orthorhombic Ce2HfO6 [Immm] was studied in DFT (PBEsol), where its lattice constant a equals 3.745 Å, its lattice constant b equals 5.275 Å, its lattice constant c equals 11.14 Å, its density equals 8.371 g/cm³, its mean distance to the nearest neighbour equals 2.225 Å and its shortest distance from O to its first shell of neighbours equals 2.185 Å.
orthorhombic ordered WS1.5Te0.5 [Imm2] was studied in PBE+D3(BJ), where its lattice constant a equals 3.234 Å, its lattice constant b equals 25.82 Å, its lattice constant c equals 5.559 Å, its density equals 8.460 g/cm³, its mean distance to the nearest neighbour equals 2.458 Å and its shortest distance from S to its first shell of neighbours equals 2.393 Å.
Within DFT (PBE), orthorhombic Nd3Co2Ge3 [Cmcm] is found to have a lattice constant a of 4.249 Å, a lattice constant b of 11.00 Å and a lattice constant c of 14.31 Å.
monoclinic ScGa3O6 [Cm] (+1.6% isotropic strain within the (001) plane) was studied in DFT (PBEsol), where its lattice constant a equals 11.31 Å, its lattice constant b equals 3.098 Å, its lattice constant c equals 6.399 Å, its density equals 5.410 g/cm³, its mean distance to the nearest neighbour equals 1.917 Å and its shortest distance from Sc to its first shell of neighbours equals 1.990 Å.
hexagonal ordered W0.75Mo0.25S2 [P-6m2] (uniaxial [1-100] strain of +1%) was studied in PBE+D3(BJ), where its lattice constant a equals 3.175 Å, its lattice constant c equals 24.23 Å, its density equals 7.141 g/cm³, its mean distance to the nearest neighbour equals 2.405 Å, its shortest distance from S to its first shell of neighbours equals 2.400 Å and its longest distance from S to its first shell of neighbours equals 2.415 Å.
A 2D sheet of HgGeTe2 was studied in DFT (PBEsol), where its lattice constant a equals 4.341 Å, its mean distance to the nearest neighbour equals 2.701 Å, its height between the outermost atoms equals 4.976 Å, its shortest distance from Ge to its first shell of neighbours equals 2.634 Å and its longest distance from Ge to its first shell of neighbours equals 2.816 Å.
beta-Cu2P2O7 was studied in DFT (PBEsol), where its lattice constant a equals 6.970 Å, its lattice constant b equals 8.126 Å, its lattice constant c equals 4.587 Å, its density equals 4.105 g/cm³, its mean distance to the nearest neighbour equals 1.603 Å and its β of the conventional cell equals 110.4 °. In the lab, Cu2P2O7 (C2/c) shows a density of 4.15 g/cm³.
tetragonal ordered Sn0.6Ge0.4 [P4/mbm] (uniaxial [110] strain of -0.5%) was studied in DFT (r2SCAN), where its lattice constant a equals 7.974 Å, its lattice constant c equals 3.773 Å, its density equals 6.941 g/cm³, its mean distance to the nearest neighbour equals 3.003 Å, its shortest distance from Ge to its first shell of neighbours equals 2.992 Å and its mean transverse strain equals 0.274 %.
Within DFT (PBE), orthorhombic NbV2In [Ama2] (-0.75% isotropic strain within the (001) plane) is found to have a lattice constant a of 5.034 Å, a lattice constant b of 6.811 Å, a lattice constant c of 7.754 Å, a density of 7.735 g/cm³, a mean distance to the nearest neighbour of 2.618 Å and a shortest distance from Nb to its first shell of neighbours of 2.580 Å.
monoclinic ordered Ta0.75Nb0.25C [C2/m] (uniaxial [001] strain of -0.5%) was studied in DFT (r2SCAN), where its lattice constant a equals 10.50 Å, its lattice constant b equals 3.164 Å, its lattice constant c equals 5.450 Å, its density equals 12.73 g/cm³, its mean distance to the nearest neighbour equals 2.226 Å and its shortest distance from Nb to its first shell of neighbours equals 2.245 Å.
rhombohedral In2O3 (uniaxial [11-20] strain of +0.75%) was studied in DFT (PBEsol), where its lattice constant a equals 5.516 Å, its lattice constant c equals 14.52 Å, its density equals 7.195 g/cm³, its mean distance to the nearest neighbour equals 2.133 Å, its shortest distance from O to its first shell of neighbours equals 2.133 Å and its longest distance from O to its first shell of neighbours equals 2.267 Å. Experiment gives unstrained In2O3 (hexagonal, R-3c) a density of 7.311 g/cm³. Experiment gives unstrained In2O3 (α, corundum, R-3c) a = 5.487, c = 14.51 Å.
Within DFT-LDA, trigonal ordered AlP0.5As0.5 [P3m1] (uniaxial [11-20] strain of +1.5%) is found to have a lattice constant a of 3.910 Å, a lattice constant c of 19.10 Å, a density of 3.117 g/cm³, a mean distance to the nearest neighbour of 2.378 Å, a shortest distance from As to its first shell of neighbours of 2.413 Å and a longest distance from As to its first shell of neighbours of 2.435 Å.
Within DFT (PBE), monoclinic ZrO2 (+1.5% isotropic strain within the (001) plane) is found to have a lattice constant a of 5.270 Å, a lattice constant b of 5.323 Å, a lattice constant c of 5.320 Å, a density of 5.575 g/cm³, a mean distance to the nearest neighbour of 2.119 Å and a shortest distance from Zr to its first shell of neighbours of 2.086 Å. As measured, ZrO2 (P21/c) has a = 5.148, b = 5.203, c = 5.316 Å (on the paper's own axes). As measured, unstrained ZrO2 (baddeleyite, P21/c) has a density of 5.89 g/cm³ (specific gravity).
orthorhombic Ru5Pt3Ag2 [Cmmm] (uniaxial [100] strain of +3%) was studied in DFT (PBE), where its lattice constant a equals 3.992 Å, its lattice constant b equals 19.30 Å, its lattice constant c equals 3.946 Å, its density equals 14.27 g/cm³, its mean distance to the nearest neighbour equals 2.723 Å and its shortest distance from Pt to its first shell of neighbours equals 2.699 Å.
tetragonal Hf2TiSiO8 [I-4m2] was studied in DFT (r2SCAN), where its lattice constant a equals 6.651 Å, its lattice constant c equals 6.172 Å, its density equals 6.824 g/cm³ and its mean distance to the nearest neighbour equals 1.778 Å.
Co7PtPd6 [P4/mmm] (at 16 GPa) was studied in DFT (PBEsol), where its lattice constant a equals 2.580 Å, its lattice constant c equals 25.09 Å, its density equals 12.39 g/cm³, its mean distance to the nearest neighbour equals 2.555 Å, its shortest distance from Co to its first shell of neighbours equals 2.551 Å and its longest distance from Co to its first shell of neighbours equals 2.580 Å.
monoclinic Sn4AsF4Cl [Cm] (+1% isotropic strain within the (010) plane) was studied in rev-vdW-DF2, where its lattice constant a equals 9.622 Å, its lattice constant b equals 7.653 Å, its lattice constant c equals 5.861 Å, its density equals 5.104 g/cm³, its mean distance to the nearest neighbour equals 2.334 Å and its shortest distance from Sn to its first shell of neighbours equals 2.135 Å.
orthorhombic PrFe2F8 [Fmm2] was studied in PBE+U, where its lattice constant a equals 7.067 Å, its lattice constant b equals 7.088 Å and its lattice constant c equals 11.89 Å.
Within DFT (PBE), TaNb3N4 [Pmm2] (-1% biaxial strain in the (001) plane) is found to have a lattice constant a of 2.950 Å, a lattice constant b of 5.525 Å, a lattice constant c of 5.195 Å, a density of 10.11 g/cm³, a mean distance to the nearest neighbour of 2.199 Å and a shortest distance from Nb to its first shell of neighbours of 2.197 Å.
Within PBE+D3(BJ), trigonal Hf2S2SeTe [P3m1] is found to have a lattice constant a of 3.679 Å, a lattice constant c of 12.20 Å, a density of 7.287 g/cm³ and a mean distance to the nearest neighbour of 2.633 Å.
orthorhombic CsCaI2Br [Pmmm] (-2% isotropic strain within the (001) plane) was studied in DFT (PBEsol), where its lattice constant a equals 4.381 Å, its lattice constant b equals 5.437 Å, its lattice constant c equals 8.352 Å, its density equals 4.230 g/cm³, its mean distance to the nearest neighbour equals 3.138 Å and its shortest distance from Br to its first shell of neighbours equals 2.718 Å. In experiments on CsCaI2Br (phase not stated), the density is 3.9 g/cm³ (single crystal, Eu-doped).
Within DFT (PBE), B1 HfN (at 1.5 gigapascals) is found to have a lattice constant a of 4.535 Å, a density of 13.71 g/cm³, a mean distance to the nearest neighbour of 2.268 Å, a shortest distance from N to its first shell of neighbours of 2.268 Å, a longest distance from N to its first shell of neighbours of 2.268 Å and a change in volume of -0.555 %. Experiment gives HfN (fcc, Fm-3m) at ambient pressure a = 4.52 Å and a density of 13.94 g/cm³.
Within PBE+D3(BJ), HgSiN2 [P-6m2] is found to have a lattice constant a of 3.430 Å, a lattice constant c of 5.732 Å, a density of 7.300 g/cm³ and a mean distance to the nearest neighbour of 1.980 Å.
vacancy-ordered double perovskite Rb2PdI6 (uniaxial [111] strain of +1.5%) was studied in DFT (PBEsol), where its lattice constant a equals 11.07 Å, its density equals 5.086 g/cm³, its mean distance to the nearest neighbour equals 2.950 Å, its shortest distance from Rb to its first shell of neighbours equals 3.891 Å, its longest distance from Rb to its first shell of neighbours equals 3.945 Å and its mean transverse strain equals -0.368 %. As measured, unstrained Rb2PdI6 (Fm-3m) has a = 11.185 Å (diffraction).
Within DFT (PBEsol), orthorhombic ordered TlCl0.5I0.5 [Amm2] is found to have a lattice constant a of 4.903 Å, a lattice constant b of 4.510 Å, a lattice constant c of 12.28 Å, a density of 6.987 g/cm³, a mean distance to the nearest neighbour of 3.084 Å and a shortest distance from Cl to its first shell of neighbours of 2.920 Å.
monoclinic Cd6ZnSTe6 [Cm] was studied in DFT (PBEsol), where its lattice constant a equals 14.85 Å, its lattice constant b equals 4.479 Å, its lattice constant c equals 13.43 Å, its density equals 5.746 g/cm³, its mean distance to the nearest neighbour equals 2.679 Å and its β of the conventional cell equals 95.75 °.
Fe2NiPtB4 [Pm] (-3% biaxial strain in the (001) plane) was studied in DFT (PBEsol), where its lattice constant a equals 3.853 Å, its lattice constant b equals 3.019 Å, its lattice constant c equals 5.710 Å, its density equals 10.22 g/cm³, its mean distance to the nearest neighbour equals 1.938 Å and its shortest distance from B to its first shell of neighbours equals 1.796 Å.
ScZnInO4 [R3m] was studied in DFT (PBEsol), where its lattice constant a equals 3.392 Å, its lattice constant c equals 26.36 Å, its density equals 5.482 g/cm³, its mean distance to the nearest neighbour equals 2.025 Å, its shortest distance from O to its first shell of neighbours equals 1.959 Å and its longest distance from O to its first shell of neighbours equals 2.227 Å.
Within PBE+U, orthorhombic Ba2YMn3O7 [Pmmm] is found to have a lattice constant a of 3.923 Å, a lattice constant b of 4.083 Å and a lattice constant c of 11.85 Å.
Within PBE+D3(BJ), trigonal HfSnS4 [P-3m1] is found to have a lattice constant a of 3.631 Å, a lattice constant c of 11.58 Å, a density of 5.344 g/cm³, a mean distance to the nearest neighbour of 2.558 Å, a shortest distance from Hf to its first shell of neighbours of 2.543 Å and a longest distance from Hf to its first shell of neighbours of 2.543 Å.
Within DFT (PBEsol), monoclinic Li4SiGeO6 [Cm] is found to have a lattice constant a of 5.425 Å, a lattice constant b of 9.505 Å, a lattice constant c of 4.759 Å, a density of 3.038 g/cm³, a mean distance to the nearest neighbour of 1.757 Å and a β of the conventional cell of 90.18 °.
Be4MoCr [P-3m1] was studied in DFT (PBE), where its lattice constant a equals 4.350 Å and its lattice constant c equals 7.120 Å.